Calculated properties

ordered Cd$_{0.5}$Hg$_{0.5}$Te, slab model of the (11-20) surface, film thickness ~9 Å, {110}-oriented with respect to the parent cubic axes, S in place of the outermost Te / DFT (PBE) / IP: 5.40 eV
Bi$_{2}$OSe$_{2}$, neutral selenium-site vacancy (VSe) (4-fold site) in a sheet, calculated in a cell of 20 atoms / HSE06@PBE / computed widest DOS gap near the Fermi level E$_{F}$: 0.918 eV / computed energy of the lowest unoccupied state relative to the highest occupied state: 0.918 eV
trigonal BiSb$_{5}$Te$_{6}$ in #156, selenium substitutional on tellurium (SeTe) (site 1 of 6), 1 in every 18 substituted / PBE+D3 (remark: doubtful: it includes the strain energy of another functional's geometry) / substitution energy E$_{sub}$: -0.10 eV
trigonal ordered Ge$_{0.75}$Si$_{0.25}$ in #156, neutral antisite silicon on the germanium sublattice (SiGe) (site 3 of 9), calculated in a cell of 36 atoms / DFT-LDA / computed energy of the lowest unoccupied state relative to the highest occupied state: 0.038 eV
hexagonal HfNiAl in #189 / DFT (PBEsol) / volume: 15.2 Å^3/atom
WMoTe$_{2}$S$_{2}$, freestanding sheet / HSE06 hybrid DFT (remark: doubtful: this k-mesh is coarse for a metal) / electron work function: 4.67 eV
Mg6SiGe2 in Immm, (100) surface, 4.5 Å film / HSE06 hybrid DFT / computed E$_{gap}$: 0.84 eV
monoclinic ordered Zr$_{0.5}$Ti$_{0.5}$O$_{2}$ in #13, neutral zirconium-site vacancy (VZr), calculated in a cell of 36 atoms / DFT (PBE) / computed widest DOS gap near the Fermi level E$_{F}$: 2.781 eV / computed energy of the lowest unoccupied state relative to the highest occupied state: 0.076 eV; vs expt.: undoped Zr0.5Ti0.5O2 (alloy, Pbcn): band gap = 3.65 eV (diffuse reflectance at room temperature)
rock-salt PbTe (001) surface in #225, film 9.7 angstroms in thickness / PET-OMAD-S (machine-learned potential) / E$_{surf}$: 0.25 J/m^2
tetragonal IrPt$_{4}$ (001) surface in #87, film 5.9 angstroms in thickness / DFT-LDA / electron work function: 5.94 eV
WC-type WN, neutral interstitial boron atom ($\mathrm{B_{i}}$), calculated in a cell of 36 atoms / DFT (PBEsol) / maximum host-atom displacement Δr$_{max}$: 0.783 angstrom
tetragonal Li$_{2}$Sn$_{5}$ (100) surface in #127, film 5.1 angstroms in thickness / RPBE (remark: doubtful: it includes the strain energy of another functional's geometry) / E$_{surf}$: 0.33 J/m^2